Formula, Space group, Case, experiment, Functional, Remark, Result
KZr2Ge2Te2, I4/mmm, -, -, r2SCAN meta-GGA, -, bulk modulus 55 GPa
KAg2VS4, Pma2, -, -, r²SCAN+rVV10, -, net moment 0.00 μB per atom
Mn4O5, I4/m, -, -, r2SCAN meta-GGA, -, energy of formation -1.96 eV per atom
Mg2BN2Br, C2/m, -, -, HSE06 hybrid DFT, -, computed least direct gap 4.67 eV
Ru2CrSb, Fm-3m, -, -, r2SCAN meta-GGA, -, net moment 0.00 μB per atom
Ni2ZrSb, P6_3/mmc, -, -, DFT (PBE), -, energy of formation -0.56 eV per atom
Hf3GeC2, P63/mmc, -, -, r2SCAN meta-GGA, -, net moment 0.00 μB per atom
MnCu4Sn, F-43m, -, -, r2SCAN meta-GGA, -, density 8.56 g/cm³; cohesive energy 3.72 eV/atom; states at Fermi level 0.15 per eV per atom
NaRh6Si3B, P-6m2, -, -, r2SCAN meta-GGA, -, shear modulus 80 GPa; Young's modulus 214 GPa
KMo6S8, R-3, -, "band gap = 0 eV (Chevrel, a metal, no gap)", r2SCAN meta-GGA, -, computed band gap 0.00 eV
CuCdFe4O8, Cm, -, -, r²SCAN+U, -, density 5.56 g/cm³; energy above competing phases 60 meV/atom
Ca2AuSb, Fm-3m, -, -, r²SCAN+rVV10, -, energy of formation -1.01 eV per atom
LiLu2NbO6, P2_1/c, -, -, HSE06 hybrid DFT, -, computed least direct gap 5.31 eV; density 7.75 g/cm³; energy above competing phases 50 meV/atom
Ta3Os3Be2Si, P-62m, -, -, r2SCAN meta-GGA, -, energy of formation -0.46 eV per atom
Ni4AlSi, Pmc21, -, -, r2SCAN meta-GGA, -, energy of formation -0.53 eV per atom
SrEuRh4As4, P4/mmm, -, -, r2SCAN meta-GGA, -, density 8.11 g/cm³; energy above competing phases 0 meV/atom; cohesive energy 4.63 eV/atom; states at Fermi level 0.54 per eV per atom
CsPaOCl4, P4/mcc, spin polarisation off, -, r2SCAN meta-GGA, -, density 3.75 g/cm³; cohesive energy 4.76 eV/atom
HgTi2N2Cl4, P21/c, -, -, HSE06 hybrid DFT, -, computed least direct gap 1.59 eV
L21-Ni2TiAl, -, -, "Ni2TiAl (phase not stated): Young's modulus = 262.3 GPa (reaction phase in brazed joint, nanoindentation)", r2SCAN meta-GGA, -, shear modulus 71 GPa; Young's modulus 189 GPa
HoZn2, Imma, -, -, DFT (PBE), 4f moments left out, net moment 0.00 μB per atom
CaFe2PdO5, P4/mbm, -, -, r2SCAN meta-GGA, -, largest atomic moment 3.60 μB; magnetisation 0.00 T; lead of parallel spins over the best other order -286 meV per magnetic atom
Pb2ZnF6, I4/mmm, -, -, PBE0, -, energy of formation -2.41 eV per atom
zircon-type ScVO4, I4_1/amd, -, "optical gap = 3.49 eV (77 K, lowest band of the luminescence excitation spectrum)", r²SCAN+rVV10, -, computed band gap 3.02 eV
MgMnFe4O8, C2/m, -, -, r²SCAN+U, -, volume 10.7 Å³ per atom